DFT results

Compound	Symmetry	Case	Functional	Remark	Result	expt.
Ge3SbO4F3	P1	-	SevenNet-l3i5+D3(BJ) (machine-learned potential)	-	volume 16.4 Å³ per atom	-
Rh2La2SiGeN2	Imma	pressure: 7.5 GPa	r2SCAN	-	longest distance from Si to its first shell of neighbours 1.751 Å; change in volume -4.424 %	-
In4GaAs2Sb3	I-4m2	under uniaxial strain of +1% in the [100] direction	HSE06	-	computed smallest direct gap 0.159 eV	-
In8P4As3Sb	P3m1	-	r2SCAN	-	formation energy -0.33 eV per atom	-
Al6Ni4RuIr	I4mm	-	optB88-vdW	-	computed band gap 0.00 eV	-
AlGa4AsP4	Imm2	-	PET-OMat-S (machine-learned potential)	-	elastic Debye temperature 410.8 K	-
PtBaGe	P213	-	WC	-	density of states within about 0.4 eV of the Fermi level 0.297 states/eV per atom	-
Hg2Cd2SSe2Te	Amm2	-	vdW-DF-C09	-	volume 29.4 Å³ per atom	-
Pt6IrMn	I4/mmm	(001) biaxial strain, ε_∥ = +2.4%, ε_⊥ = 0	PBEsol	-	net magnetic moment 0.00 μB per atom	-
B6As5Sb	Pm	biaxially strained by -3% in the (100) plane	HSE06	-	longest distance from As to its first shell of neighbours 2.107 Å; strain normal to the (100) plane 1.026 %	-
tetragonal perovskite HfSrO3	-	under uniaxial strain of -0.75% in the [110] direction	HSE06	-	mean transverse strain 0.132 %	-
TiCo2NiSi5	P3m1	-0.8% uniaxial strain along [11-20]	r2SCAN	-	density of states within about 0.2 eV of the Fermi level 0.393 states/eV per atom; energy relative to the unstrained cell 0.518 meV/atom; uniaxial stress, positive in tension -1.632 GPa	-
AuLuOS	Cmme	-	r2SCAN	-	formation energy -2.09 eV per atom	-
Mg2TiO4	Imma	at 12 GPa	GAM	-	computed smallest direct gap 3.379 eV	-
In5AlP5Sb	P3m1	+1% uniaxial strain along [1-100]	r2SCAN	-	volume 26.4 Å³ per atom	-
Hg2Zn3S4Te	Imm2	biaxially strained by +0.8% in the (001) plane	HSE06	-	computed smallest direct gap 0.893 eV	-
CdLiBN2	I-4m2	-	AM05+U	-	elastic Debye temperature 322.9 K	-
C4H8N10O8	P-1	-	r2SCAN+D3(BJ)	-	lattice constant a 5.763 Å; lattice constant b 7.298 Å; lattice constant c 8.182 Å; density 1.898 g/cm³; mean distance to the nearest neighbour 1.197 Å; shortest distance from C to its first shell of neighbours 1.312 Å	a = 5.769, b = 7.321, c = 8.406 Å (single crystal, 296 K, single-crystal X-ray diffraction, on the paper's own axes)
Nb2Ga	I4/mmm	-	LDA	-	formation energy -0.22 eV per atom	-
MoVGaC	P-3m1	-	PBEsol	-	lowest optical phonon at the zone centre (negative if imaginary) 92.50 cm⁻¹	-
BiUTe	P4/nmm	biaxially strained by +2% in the (001) plane	PBEsol+SOC	-	density of states within about 0.2 eV of the Fermi level 1.839 states/eV per atom; largest spin moment on one atom 2.099 μB; largest orbital moment on one atom, in size 3.336 μB	-
ZnHg2MgSe4	R3m	-	PBEsol	-	lowest optical phonon at the zone centre (negative if imaginary) 19.68 cm⁻¹	-
MgCd2ZnS4	P-42m	-	r2SCAN	-	elastic constant C13 56.81 GPa; elastic constant C33 80.65 GPa; elastic constant C44 31.45 GPa; Poisson's ratio (Hill average) 0.350; longitudinal speed of sound in a polycrystal 4.847 km/s; transverse speed of sound in a polycrystal 2.325 km/s	-
Sn3Si13	R3m	-	vdW-DF	doubtful: it includes the strain energy of another functional's geometry	formation energy 0.16 eV per atom	-
Ta3NbN4	Imm2	-0.5% biaxial strain in the (010) plane	PET-OMat-S (machine-learned potential)	-	volume 10.9 Å³ per atom	-
anti-ReO3 Cu3N	-	-	LDA	-	volume 13.1 Å³ per atom	volume 13.87 Å³/atom (diffraction)
gamma-AlTi	P4/mmm	under uniaxial strain of -0.5% in the [001] direction	LDA (VWN)	-	density of states within about 0.2 eV of the Fermi level 0.935 states/eV per atom; mean Fermi velocity 3.588 10⁵ m/s	-
Ga2IrPtBa	I-4m2	-	HSE06	doubtful: it includes the strain energy of another functional's geometry	formation energy -0.74 eV per atom	-
Al4PtNiIr4Mn2Zr4	I-42m	-	MACE-MPA-0 (machine-learned potential)	without LO-TO splitting	highest zone-center phonon frequency 306 cm⁻¹	-
NaCl-type HgO	-	pressure: 12 GPa	r2SCAN	-	lattice constant a 4.757 Å; density 13.37 g/cm³; mean distance to the nearest neighbour 2.378 Å; shortest distance from Hg to its first shell of neighbours 2.378 Å; longest distance from Hg to its first shell of neighbours 2.378 Å; change in volume -7.105 %	HgO (Pnma) at ambient pressure: density 11.08 g/cm³ (single crystal, 300.5 K, red form)
Zn2Sb2O7	C2/m	-	HSE06	-	mean electron effective mass 0.30 electron masses	-
BaIn4As2	R-3m	-	WC	-	computed band gap 0.00 eV	-